Formula & Space group & System & measured & Theory & Remark & Result \\
\hline
In$_{2}$AlPAs$_{2}$ & Imm2 & shear strain of +4.5% between the [010] and [001] directions & - & optB86b-vdW & - & harmonic mean of the directional hole effective masses 0.110 m_0 \\
ZrSn$_{3}$Se$_{8}$ & P$\bar{3}$m1 & (0001) in-plane biaxial strain of -1.5% & - & r2SCAN meta-GGA & - & harmonic mean of the directional hole effective masses 0.643 m_0 \\
SnTiO$_{3}$ & Amm2 & - & - & r2SCAN meta-GGA & - & harmonic mean of the directional hole effective masses 0.483 m_0 \\
TiSi$_{2}$C$_{3}$ & P3m1 & (0001) in-plane biaxial strain of -3% & - & GLLB-SC & - & harmonic mean of the directional hole effective masses 0.824 m_0 \\
Pb$_{2}$TiSnO$_{6}$ & Pmm2 & (010) in-plane biaxial strain of +0.5% & - & vdW-DF-cx & - & harmonic mean of the directional hole effective masses 0.614 m_0 \\
TaSbO$_{5}$ & Pm & - & - & DFT (PBE) & - & harmonic mean of the directional hole effective masses 2.086 m_0 \\
HgTe & P3221 & - & HgTe (F-43m): hole mass = 0.4 m_e (weighted average) & DFT (PBEsol) & - & harmonic mean of the directional hole effective masses 0.944 m_0 \\
ZrTiI$_{8}$ & P2 & - & - & DFT (PBE) & - & harmonic mean of the directional hole effective masses 0.582 m_0 \\
3R-molybdenum(IV) sulfide & - & (0001) in-plane biaxial strain of +1% & unstrained MoS2 (2H, P63/mmc): hole mass = 0.8 m_e (in the basal plane, 20 K, ARPES) & non-SCC DFTB+LJ (tight binding) & - & harmonic mean of the directional hole effective masses 0.605 m_0 \\
MgZnSe$_{2}$ & R$\bar{3}$m & under uniaxial strain of -1% in the [0001] direction & - & DFT (PBEsol) & doubtful: the gap is so narrow that the bands may be inverted & harmonic mean of the directional hole effective masses 0.542 m_0 \\
t-zirconium oxide & - & - & - & mBJ & doubtful & harmonic mean of the directional hole effective masses 1.587 m_0 \\
bulk Janus 3R-MoSSe & - & - & - & PBE+D3(BJ) & - & harmonic mean of the directional hole effective masses 0.765 m_0 \\
SrMg$_{2}$N$_{2}$ & P4mm & under uniaxial strain of -1.5% in the [100] direction & - & DFT (PBEsol) & - & harmonic mean of the directional hole effective masses 1.140 m_0; total energy per atom referenced to zero strain 2.045 meV atom⁻¹; σ (uniaxial, tension positive) -2.636 GPa \\
otavite (CdCO3) & R-3c & +4.5% biaxial strain in the (0001) plane, other dimensions held & - & RPBE & - & harmonic mean of the directional hole effective masses 2.323 m_0; total energy per atom referenced to zero strain 30.08 meV atom⁻¹; average of the two in-plane principal stresses (tension taken as positive) 7.652 GPa \\
YScGaN$_{3}$ & Imm2 & - & - & r2SCAN meta-GGA & - & harmonic mean of the directional hole effective masses 0.513 m_0 \\
CdZn$_{4}$S$_{5}$ & R3m & (10$\bar{1}$0) in-plane biaxial strain of -2.4% & - & DFT (PBE) & - & harmonic mean of the directional hole effective masses 0.574 m_0; total energy per atom referenced to zero strain 8.663 meV atom⁻¹; average of the two in-plane principal stresses (tension taken as positive) -2.764 GPa \\
Ge6S3SeTe2 & C2/m & - & - & r2SCAN meta-GGA & doubtful: the gap is so narrow that the bands may be inverted & harmonic mean of the directional hole effective masses 0.044 m_0 \\
cubic zirconium oxysulfide & - & (001) in-plane biaxial strain of +1.5% & - & PW91 & - & harmonic mean of the directional hole effective masses 0.651 m_0 \\
YTlOSe & Pmm2 & +0.8% biaxial strain in the (010) plane & - & DFT (PBEsol) & - & harmonic mean of the directional hole effective masses 0.544 m_0 \\
ZnCdC$_{2}$O$_{6}$ & R$\bar{3}$ & - & - & DFT-LDA & - & harmonic mean of the directional hole effective masses 1.695 m_0 \\
GeSi3C4 & P3m1 & - & - & WC & - & harmonic mean of the directional hole effective masses 0.596 m_0 \\
InGa$_{5}$Te$_{6}$ & Cm & - & - & PBE+D3(BJ) & - & harmonic mean of the directional hole effective masses 0.160 m_0 \\
Sc$_{2}$InGaO$_{6}$ & R3 & under uniaxial strain of -1.5% in the [1$\bar{1}$00] direction & - & r2SCAN meta-GGA & doubtful & harmonic mean of the directional hole effective masses 1.778 m_0 \\
TiSiC$_{2}$ & P$\bar{4}$m2 & - & - & LAK & - & harmonic mean of the directional hole effective masses 1.258 m_0 \\
SnSiO$_{4}$ & C2 & - & - & DFT (PBE) & - & harmonic mean of the directional hole effective masses 2.039 m_0 \\
Ge$_{3}$Cl$_{8}$ & P2$_{1}$/c & under uniaxial strain of -1.6% in the [010] direction & - & rev-vdW-DF2 & - & harmonic mean of the directional hole effective masses 1.352 m_0; total energy per atom referenced to zero strain 0.791 meV atom⁻¹; σ (uniaxial, tension positive) -0.647 GPa \\
Sc$_{3}$InGaN$_{5}$ & Cm & - & - & DFT (PBE) & - & harmonic mean of the directional hole effective masses 0.498 m_0 \\
Si$_{2}$C$_{3}$ & I$\bar{4}$m2 & - & - & DFT (PBEsol) & - & harmonic mean of the directional hole effective masses 0.572 m_0 \\
Na$_{4}$Zn$_{4}$AsP$_{3}$ & P$\bar{4}$3m & - & - & r2SCAN meta-GGA & - & harmonic mean of the directional hole effective masses 0.177 m_0 \\
InGa$_{2}$P$_{3}$ & P3m1 & under an applied pressure of 8 GPa & - & DFT (PBE) & - & harmonic mean of the directional hole effective masses 0.240 m_0 \\
Ag2InAlO4 & P-1 & P-1 order & - & DFT (PBE) & doubtful & harmonic mean of the directional hole effective masses 0.871 m_0 \\
Cd$_{2}$Zn$_{2}$S$_{3}$Se & P3m1 & cell parameters taken from Mg$_{2}$Zn$_{2}$S$_{3}$Se & - & DFT (PBE) & - & harmonic mean of the directional hole effective masses 0.343 m_0 \\